{"formula": "orthorhombic S2Ta3", "sg": "#39", "case": "+1.5% equibiaxial strain in (100)", "xc": "DFT (PBE)", "energy relative to the unstrained cell [meV/atom]": 5.842, "mean in-plane stress, positive in tension [GPa]": 3.228}
{"formula": "tetragonal AlCuGaSe4", "sg": "#82", "xc": "DFT (PBEsol)", "formation energy [eV/atom]": -0.50}
{"formula": "monoclinic PtSi4Ti2Zr", "sg": "#6", "xc": "DFT (PBE)", "formation energy [eV/atom]": -0.63}
{"formula": "trigonal CdSeSn2Te2", "sg": "#156", "xc": "DFT (PBEsol)", "density [g/cm³]": 6.732, "mean distance to the nearest neighbour [Å]": 3.002, "lattice constant a [Å]": 4.321, "lattice constant c [Å]": 10.43, "mean distance from the Cd site to its 6 nearest neighbours [Å]": 2.952}
{"formula": "rhombohedral AlBiO6Sc2", "sg": "#146", "xc": "DFT (r2SCAN)", "calculated smallest direct gap [eV]": 3.396}
{"formula": "In3P2Sb", "sg": "I-4m2", "xc": "DFT (PBEsol)", "formation energy [eV/atom]": -0.12}
{"formula": "3R-MoS2", "sg": "R3m", "xc": "optB88-vdW", "volume [Å³/atom]": 18.2, "observed": "volume = 17.73 Å³/atom (diffraction)"}
{"formula": "tetragonal K3O8Ta", "sg": "#121", "case": "+0.75% equibiaxial strain in (001)", "xc": "DFT (PBEsol)", "remark": "doubtful: two programs disagree under PBEsol", "hole mass (harmonic mean over directions) [m_e]": 3.552}
{"formula": "Hf2CoNi2Si4", "sg": "Imm2", "case": "at 5 GPa", "xc": "PET-MAD-S 1.6 (machine-learned potential)", "volume [Å³/atom]": 14.8}
{"formula": "monoclinic CdO4Zn3", "sg": "#6", "xc": "DFT (PBE)", "density [g/cm³]": 5.790, "mean distance to the nearest neighbour [Å]": 2.016, "lattice constant a [Å]": 5.436, "lattice constant b [Å]": 3.347, "lattice constant c [Å]": 5.873, "β of the conventional cell [°]": 90.36}
{"formula": "orthorhombic HfO6Pb2Ti", "sg": "#38", "xc": "DFT (r2SCAN)", "remark": "doubtful", "mean electron effective mass [m_e]": 1.15}
{"formula": "anatase TiO2", "sg": "I41/amd", "xc": "revPBE", "calculated smallest direct gap [eV]": 2.499, "observed": "smallest direct gap = 3.5 eV (anatase)"}
{"formula": "rhombohedral NbSi2Ti", "sg": "#166", "xc": "LAK", "formation energy [eV/atom]": -0.30}
{"formula": "trigonal manganese(II) chloride", "sg": "#164", "case": "in the unit cell of NiCl2", "xc": "DFT (LDA)", "lowest optical phonon at the zone centre (negative if imaginary) [cm⁻¹]": 173.9}
{"formula": "rhombohedral AlGa3O6", "sg": "#148", "xc": "MACE-MPA-0 (machine-learned potential)", "volume [Å³/atom]": 9.6}
{"formula": "hcp nickel", "xc": "DFT (PBE)", "density of states within about 0.2 eV of the Fermi level [states/eV per atom]": 2.088, "spin polarisation near the Fermi level [%]": -83.39, "largest spin moment on one atom [μB]": 0.620, "observed": "Ni (Fm-3m): ordered moment = 0.62 μB (for Ni, neutron scattering)"}
{"formula": "cubic H3Mg3P", "sg": "#221", "xc": "WC", "hole mass (harmonic mean over directions) [m_e]": 0.708}
{"formula": "Sr2Ti2Sb2OF2", "sg": "I4/mmm", "case": "+1% biaxial strain in the (001) plane", "xc": "DFT (PBE)", "strain normal to the (001) plane [%]": -1.085}
{"formula": "orthorhombic palladium", "sg": "#63", "xc": "GFN1-xTB (tight binding)", "energy relative to the fcc structure [meV/atom]": 82.85}
{"formula": "Ba2TiZrO6", "sg": "P4/mmm", "xc": "DFT (PBEsol)", "volume [Å³/atom]": 13.7}
{"formula": "rhombohedral CSiSnTi", "sg": "#160", "xc": "rev-vdW-DF2", "density of states within about 0.2 eV of the Fermi level [states/eV per atom]": 0.703, "mean Fermi velocity [10⁵ m/s]": 2.333, "spin polarisation near the Fermi level [%]": 7.38, "largest spin moment on one atom [μB]": 0.069}
{"formula": "Ga2AlN3", "sg": "P3m1", "xc": "DFT (PBEsol)", "bulk modulus [GPa]": 193}
{"formula": "tetragonal O8Rb3Ta", "sg": "#121", "xc": "MACE-MPA-0 (machine-learned potential)", "formation energy [eV/atom]": -1.61}
{"formula": "tetragonal AsIn2P", "sg": "#115", "case": "+2.4% equibiaxial strain in (001)", "xc": "GFN1-xTB (tight binding)", "remark": "without LO-TO splitting", "highest zone-center phonon frequency [cm-1]": 319}
{"formula": "orthorhombic MgO4Zn3", "sg": "#38", "case": "uniaxial strain ε = -2.4% along [010]", "xc": "DFT (PBEsol)", "remark": "doubtful", "mean electronic relative permittivity": 4.551, "long-wavelength refractive index (mean over directions)": 2.133}
{"formula": "hexagonal silicon disulfide", "sg": "#194", "xc": "PET-MAD-S 1.6 (machine-learned potential)", "volume [Å³/atom]": 38.0, "observed": "SiS2 (I-42d): volume = 21.34 Å³/atom (diffraction)"}
{"formula": "GeSi5N8", "sg": "I-4", "case": "-2% uniaxial strain along [110]", "xc": "DFT (PBEsol)", "energy relative to the unstrained cell [meV/atom]": 4.459, "uniaxial stress, positive in tension [GPa]": -7.066}
{"formula": "GeSb2Se4", "sg": "I-4m2", "xc": "DFT (PBE)", "remark": "doubtful: it includes the strain energy of another functional's geometry", "formation energy [eV/atom]": -0.15}
{"formula": "In2GaP3", "sg": "P3m1", "xc": "GFN1-xTB (tight binding)", "volume [Å³/atom]": 24.9}
{"formula": "monoclinic NbO4Sb", "sg": "#14", "case": "initial space group P-1", "xc": "PET-OMAD-S+D3(BJ) (machine-learned potential)", "volume [Å³/atom]": 13.1, "observed": "NbO4Sb (Pna21): volume = 13.47 Å³/atom (diffraction)"}
{"formula": "Sc4AlN5", "sg": "Immm", "case": "+1.5% biaxial strain in the (001) plane", "xc": "HSE03", "calculated smallest direct gap [eV]": 1.694}
{"formula": "tetragonal iron(II) sulfide", "sg": "#119", "xc": "DFT (PBE)", "density [g/cm³]": 4.351, "mean distance to the nearest neighbour [Å]": 2.217, "lattice constant a [Å]": 3.594, "lattice constant c [Å]": 5.193, "mean distance from the Fe site to its 4 nearest neighbours [Å]": 2.217, "observed": "FeS (troilite, P-62c): density = 4.7 g/cm³"}